DFT results

HSE06 predicts that MgGeO3 (space group Cmcm) (on the lattice of MgSiO3) has an average nearest-neighbor distance of 1.871 Å and a mean Ge-site bond distance (CN = 6) of 1.848 Å. r²SCAN gives CuHg2InS4 (space group Cm) a formation enthalpy of -0.42 eV/atom. r²SCAN gives TiMoC2 (space group R3m) an a of 3.005 Å, a lattice parameter c of 15.75 Å, a ρ_calc of 6.788 g/cm^3 and an average nearest-neighbor distance of 2.146 Å. HSE06 predicts that NaAg2BiBr3Cl3 (space group P1) (remark: doubtful: it includes the strain energy of another functional's geometry) has an enthalpy of mixing ΔH_mix from the R3 end members NaAg2BiBr6 and NaAg2BiCl6 of 0.996 meV per atom. r²SCAN+SOC predicts that VRhSb (space group F-43m) (at 2.5 GPa) has a N(E) within ~0.2 eV of E_F of 0.694 states/eV per atom, a largest local magnetic moment (spin contribution) of 1.250 Bohr magnetons and a largest absolute orbital contribution to an atom's magnetic moment of 0.021 Bohr magnetons. PET-OMat-S (machine-learned potential) gives NbWRu6Si4 (space group I4/mmm) a lowest Γ-point phonon frequency excluding acoustic modes (imaginary reported as negative) of 56.51 cm-1. PBEsol+DMFT predicts that CaNiGe (space group P4/nmm) has a highest long-lived on-site d-electron moment in the paramagnetic (PM) phase of 0.090 Bohr magnetons, a maximum equal-time d-shell moment of 0.975 Bohr magnetons and a quasiparticle mass enhancement of 1.200. r²SCAN predicts that Fr4Au4Se3S (space group Imm2) has a distance from selenium to the furthest atom in its first coordination sphere of 2.439 Å. PBEsol predicts that YLi5F8 (space group I-4m2) (remark: doubtful) has a hole conductivity effective mass (directional harmonic mean) of 3.760 m_e. PBEsol predicts that Mo3WO12 (space group Cm) (-1.2% biaxial strain in the (001) plane) has a lowest Γ-point phonon frequency excluding acoustic modes (imaginary reported as negative) of -74.64 cm-1. Experiment gives ZnV2O6 (C2/m) a static permittivity of 14.6 (polycrystal, microwave dielectric measurement). PBEsol gives ZnV2O6 (space group C2) (remark: doubtful: a label or description may not fit the structure that was computed) a static dielectric constant of 12.3. LDA predicts that PbSnSSe (space group Cm) has a mean atomic volume of 24.9 A^3/atom. LDA gives Mg2SnSiAs4 (space group I-4) a mean atomic volume of 24.8 A^3/atom. PBEsol gives SrLaCuGa (space group F-43m) a C44 of 27.93 GPa, a Drude plasma energy ħω_p averaged over directions of 4.294 eV, a direction-averaged ρλ of 14.50 10⁻¹⁶ Ω m², a Poisson's ratio ν_H in the Hill approximation of 0.287, a longitudinal sound speed in the polycrystalline material of 3.648 km/s and an isotropic aggregate V_S of 1.994 km/s. PBEsol gives Sc2In2GaN5 (space group R3m) (remark: without LO-TO splitting) a maximum zone-center phonon frequency (no LO-TO splitting) of 620 cm-1. SevenNet-0 (machine-learned potential) predicts that Sc2CuSn (space group P4/mmm) (remark: doubtful: it relaxed to a cell whose proportions differ from the given one's by over 8%) has a G_H of 13.79 GPa, a polycrystalline Young's modulus (Hill) of 39.20 GPa, a C11 of 111.9 GPa, a C12 of 76.17 GPa, a C13 of 77.81 GPa and a C33 of 81.93 GPa. PBEsol gives RuPt2 (space group I4/mmm) a theoretical energy band gap of 0.00 eV. r²SCAN gives LaAuGa (space group Imm2) a bulk resistivity at room temperature of 42.7 μΩ·cm. PBEsol predicts that Hf3TaP (space group Pm-3m) has a N(E) within ~0.2 eV of E_F of 0.698 states/eV per atom, a G_H of 69.16 GPa, a polycrystalline Young's modulus (Hill) of 177.6 GPa, a C11 of 307.5 GPa, a C12 of 52.08 GPa and a C44 of 44.70 GPa. HISS gives Zr6Ti4AgAu (space group I4/mmm) a mean atomic volume of 20.3 A^3/atom. SOGGA gives Hf4PtPd (space group P4/mmm) a mean atomic volume of 18.6 A^3/atom. PBEsol gives Sr4MgS5 (space group I4/mmm) a C13 of 21.44 GPa, a C33 of 125.0 GPa, a C44 of 27.26 GPa, a Poisson's ratio ν_H in the Hill approximation of 0.236, a longitudinal sound speed in the polycrystalline material of 5.360 km/s and an isotropic aggregate V_S of 3.150 km/s. LDA gives In3P2As (space group Imm2) a bulk modulus K of 68 GPa. When unstrained ZnS (F-43m) is measured, the highest zone-centre phonon is 277 cm⁻¹ (Raman scattering at room temperature). PBEsol gives 8H-ZnS (space group P6_3mc) (+0.8% biaxial strain in the (11-20) plane) (remark: without LO-TO splitting) a maximum zone-center phonon frequency (no LO-TO splitting) of 334 cm-1.